{"formula": "Sb₄S₃Te₃", "sg": "C2/m", "case": "2D slab, 1 layer", "xc": "HSE06@PBE", "calculated minimum direct band gap [eV]": 1.295}
{"formula": "Nb₅TeSeS₂", "sg": "Cm", "xc": "LAK", "remark": "doubtful: it includes the strain energy of another functional's geometry", "formation energy referenced to the C2/m phases of Nb₅Se₂S₂ and Nb₅Te₂S₂ [meV/atom]": 4.403}
{"formula": "TiZrSi₂", "sg": "Pmn2₁", "case": "hafnium atom occupying a zirconium lattice site, 25% Hf", "xc": "PBEsol", "DOS within ~0.4 eV of EF [states/eV per atom]": 0.378}
{"formula": "graphite (carbon)", "sg": "P6₃/mmc", "case": "2D slab, 4 layers", "xc": "LDA", "remark": "doubtful", "E_vac − EF [eV]": 4.53, "measured": "C (graphene monolayer, P63/mmc): work function 4.47 eV (monolayer, UPS)"}
{"formula": "CoAg", "sg": "P-6m2", "case": "(11-20) surface, 6.7 Å film", "xc": "LDA", "DOS within ~0.2 eV of EF [states/eV per atom]": 1.163, "spin polarization around the Fermi energy [%]": -77.96, "largest on-site spin moment [μ_B]": 1.756}
{"formula": "GeSiO₄", "sg": "P2₁", "xc": "PBEsol", "calculated largest energy gap near the Fermi level [eV]": 4.135, "calculated HOMO-LUMO energy gap ΔEHL [eV]": 4.135}
{"formula": "L10 NiFe", "case": "(110) surface plane, 8.7 Å film", "xc": "PBE", "magnetic moment per atom [μ_B/atom]": 1.70}
{"formula": "NbTa₂N₃", "sg": "P3", "case": "tungsten atom occupying a niobium lattice site (3-fold site), 1 in 6", "xc": "PBEsol", "energy of substitution [eV]": 1.83}
{"formula": "anatase titanium(IV) oxide", "case": "(100) surface plane, 3.8 Å film", "xc": "optB88-vdW", "ionization potential [eV]": 7.73, "measured": "TiO2 (anatase, I41/amd): ionisation energy 7.3 eV (valence band maximum relative to vacuum)"}
{"formula": "TiHfNi₂O₆", "sg": "R3", "case": "antimony atom occupying a nickel lattice site (site 2 of 2), 1 in 8", "xc": "PBE", "remark": "doubtful", "calculated largest energy gap near the Fermi level [eV]": 0.856, "calculated HOMO-LUMO energy gap ΔEHL [eV]": 0.000}
{"formula": "Cu₃InO₂", "sg": "R3̄m", "case": "(0001) surface plane, 13.0 Å film", "xc": "LDA", "remark": "doubtful: it includes the strain energy of another functional's geometry", "γ_surf [J m⁻²]": 0.20}
{"formula": "NbSSe", "sg": "P63mc", "case": "sheet, 1 layer", "xc": "rev-vdW-DF2", "remark": "doubtful", "E_vac − EF [eV]": 6.12}
{"formula": "orthorhombic bismuth(III) fluoride", "case": "(010) surface plane, 10.8 Å film", "xc": "HSE06@PBE", "ionization potential [eV]": 9.42}
{"formula": "Rb₂KCsI₂Br₂", "sg": "I4̄m2", "xc": "MS2", "remark": "doubtful", "hole conductivity effective mass (directional harmonic mean) [m_0]": 1.289}
{"formula": "TaZrBa₂O₆", "sg": "Fm3̄m", "case": "neutral barium-site vacancy, 40-atom cell, from the pure elements", "xc": "AM05", "remark": "doubtful: it includes the strain energy of another functional's geometry", "ΔEf [eV]": 2.35}
{"formula": "Y2ScInN4", "sg": "Cm", "xc": "MACE-MPA-0 (machine-learned potential)", "K0 [GPa]": 155}
{"formula": "PtNa₂", "sg": "P6₃/mmc", "case": "(101̄0) surface plane, 16.9 Å film", "xc": "PBEsol", "E_vac − EF [eV]": 2.34}
{"formula": "TaMoSe4", "sg": "Cm", "case": "sheet, 4 layers", "xc": "PBE+D3(BJ)", "energy of cleavage [J m⁻²]": 0.65}
{"formula": "C54 titanium digermanide", "xc": "LDA", "atomic volume [Å³/atom]": 15.1, "measured": "volume 15.97 Å³/atom (diffraction)"}
{"formula": "NiRuGe₂", "sg": "P2₁", "case": "(001) surface plane, 4.7 Å film", "xc": "PBE", "remark": "doubtful: it includes the strain energy of another functional's geometry", "γ_surf [J m⁻²]": 1.07}
{"formula": "3R-NbS2", "sg": "R3m", "case": "sheet, 3 layers", "xc": "optB88-vdW", "calculated energy band gap [eV]": 0.00, "measured": "bulk NbS2 (2H, P63/mmc): band gap 0 eV (a metal, no gap)"}
{"formula": "GaThSi", "sg": "I4̄m2", "case": "(100) surface plane, 6.2 Å film", "xc": "PBEsol", "E_vac − EF [eV]": 3.85}
{"formula": "cubic zinc monoselenide", "case": "(110) surface plane, 17.9 Å film", "xc": "rev-vdW-DF2", "ionization potential [eV]": 5.79, "measured": "ionisation energy 6.82 eV ((110) face, photothreshold)"}
{"formula": "WSTe", "sg": "P3̄m1", "xc": "HSE06@PBE", "calculated energy band gap [eV]": 0.66}
{"formula": "orthorhombic stannous selenide", "sg": "Pnma", "case": "2D slab, 1 layer", "xc": "HSE06@PBE", "calculated minimum direct band gap [eV]": 1.429, "measured": "bulk SnSe (Pnma): smallest direct gap 1.3 eV (bulk)"}
{"formula": "Sc₂Sb₂S₃Te₃", "sg": "Cm", "case": "2D slab, 2 layers", "xc": "LDA", "EA [eV]": 4.52}
{"formula": "Al₂Ga₃P₄As", "sg": "Imm2", "case": "neutral gallium-site vacancy (next to 1 As and 3 P), 30-atom cell, from the pure elements", "xc": "LDA", "remark": "doubtful: it includes the strain energy of another functional's geometry", "ΔEf [eV]": 4.47}
{"formula": "Al₂Si₂O₇", "sg": "C2/c", "case": "(001) surface plane, 13.2 Å film", "xc": "HSE06@PBE", "ionization potential [eV]": 8.25}
{"formula": "LaSbTe", "sg": "P4/nmm", "xc": "PBE", "formation energy [eV atom⁻¹]": -1.28}
{"formula": "RuMo₃Si₄", "sg": "P6̄m2", "xc": "AM05", "remark": "doubtful: it includes the strain energy of another functional's geometry", "formation energy [eV atom⁻¹]": -0.46}
{"formula": "Au₄MnSc", "sg": "C2/m", "case": "(010) surface plane, 3.6 Å film", "xc": "LDA", "E_vac − EF [eV]": 4.56}
{"formula": "InAlSbBi", "sg": "R3m", "xc": "SevenNet-0 (machine-learned potential)", "formation energy [eV atom⁻¹]": -0.03}